Computed values

rhombohedral DyOF by OFR2 → total magnetic moment per atom 1.67 Bohr magnetons per atom
NiPt [I4₁/amd, No. 141] by HSE06 → total magnetic moment per atom 0.66 Bohr magnetons per atom [experiment: NiPt (disordered, Fm-3m): saturation moment per atom = 0.25 μB (disordered, vibrating sample magnetometer)]
Sr₂Ru₃O₈ (110) surface [C2/m, No. 12], 10.8 Å thick layer by r2SCAN → total magnetic moment per atom 0.31 Bohr magnetons per atom
Mn₃Si [Fm-3m, No. 225] by r2SCAN-L → total magnetic moment per atom 0.74 Bohr magnetons per atom
CrFe₃Ir₄ [I4/mmm, No. 139] by r2SCAN (remark: doubtful) → total magnetic moment per atom 0.83 Bohr magnetons per atom
zircon DyVO₄ by r2SCAN+SOC → total magnetic moment per atom 0.83 Bohr magnetons per atom
VAlF₅ (001) surface [Immm, No. 71], 3.8 Å thick layer by r2SCAN → total magnetic moment per atom 0.43 Bohr magnetons per atom
ordered Hf₀.₈Zr₀.₂Co [P4/mmm, No. 123] by HSE06 (remark: doubtful) → total magnetic moment per atom 0.49 Bohr magnetons per atom
EuCdPb [P6₃mc, No. 186] by MS-B86bl → total magnetic moment per atom 2.35 Bohr magnetons per atom
CuMnBiSe₃ (100) surface [P2₁/m, No. 11], 15.1 Å thick layer by HISS (remark: not the ground state) → total magnetic moment per atom 0.83 Bohr magnetons per atom
GdLa₂O₃ [P-3m1, No. 164] by PBEsol → total magnetic moment per atom 1.11 Bohr magnetons per atom
TaCo₄Al₃ (100) surface [I4/mmm, No. 139], 8.2 Å thick layer by HSE06 → total magnetic moment per atom 0.51 Bohr magnetons per atom
Rh₃Co₄ (11-20) surface [R3m, No. 160], 6.5 Å thick layer by PBEsol → total magnetic moment per atom 1.18 Bohr magnetons per atom
SrCrMn₂F₈ (010) surface [Cmmm, No. 65], 11.1 Å thick layer by r2SCAN (remark: not the ground state) → total magnetic moment per atom 1.17 Bohr magnetons per atom
MnCoGa (100) surface [I4mm, No. 107], 5.9 Å thick layer by PBEsol → total magnetic moment per atom 1.55 Bohr magnetons per atom
CrIr (100) surface [Pmma, No. 51], 6.3 Å thick layer by rMS-RPBEl (remark: doubtful) → total magnetic moment per atom 0.45 Bohr magnetons per atom
MoCoGa [I4mm, No. 107] by r2SCAN+rVV10 → total magnetic moment per atom 0.24 Bohr magnetons per atom
Fe₅Co₄Ni [P4/m, No. 83] by TPSS → total magnetic moment per atom 2.14 Bohr magnetons per atom [experiment: Fe5Co4Ni (alloy, Im-3m): saturation moment per atom = 2.126 μB (300 K, VSM saturation at room temperature)]
Fe₃Pd₄Ni₂ [C2/m, No. 12] by PBEsol → total magnetic moment per atom 1.25 Bohr magnetons per atom
CoPt₂Cu₄ (010) surface [Immm, No. 71], 9.0 Å thick layer by r2SCAN → total magnetic moment per atom 0.32 Bohr magnetons per atom
Mn₃Ru₂CoAs₃ [Amm2, No. 38] by r2SCAN → total magnetic moment per atom 1.28 Bohr magnetons per atom
PtNi₂ [I4₁/amd, No. 141] by r2SCAN → total magnetic moment per atom 0.71 Bohr magnetons per atom
Mn₃IrSi [P2₁3, No. 198] by HSE06 → total magnetic moment per atom 2.39 Bohr magnetons per atom
Y3Co2Ni [P4/mmm] by r2SCAN → total magnetic moment per atom 0.19 Bohr magnetons per atom